With BEEF-vdW, we obtain for HfMoCN [P-6] a mean atomic volume of 12 Å3/atom.

With HSE06 hybrid DFT, we obtain for Ag2Al [P-62m] a mean atomic volume of 17 Å3/atom.

With DFT-LDA, we obtain for KLiO [Cmce] a mean atomic volume of 14 Å3/atom.

With AM05, we obtain for InN [F-43m] (-1.6% biaxial strain in the (001) plane) a mean atomic volume of 16 Å3/atom. Measurements on unstrained InN (P63mc) find a volume of 15.39 Å³/atom (diffraction).

Calculations on AgBiS2 [P-4m2] with r2SCAN meta-GGA yield a mean atomic volume of 28 Å3/atom. When AgBiS2 (P-3m1) is measured, the volume is 22.79 Å³/atom (diffraction).

With r2SCAN meta-GGA, we obtain for TiTaAu [P4/nmm] a mean atomic volume of 17 Å3/atom.

With MS2, we obtain for Ca3ZnAg2 [P4/mmm] a mean atomic volume of 25 Å3/atom.

With rev-vdW-DF2, we obtain for Nb3W2Mo4 [P-3m1] a mean atomic volume of 16 Å3/atom.

With HISS, we obtain for Rh3Cu6InSn2 [C2/m] a mean atomic volume of 14 Å3/atom.

With PET-OMat-S (machine-learned potential), we obtain for LiIn2PS2 [I-4m2] a mean atomic volume of 24 Å3/atom.

Calculations on Sc2IrZn [Fm-3m] with LAK yield a mean atomic volume of 18 Å3/atom.

Calculations on Rb2TeO3 [P321] with optB86b-vdW yield a mean atomic volume of 23 Å3/atom. As measured, Rb2TeO3 (C2/m) has a volume of 22.73 Å³/atom (diffraction).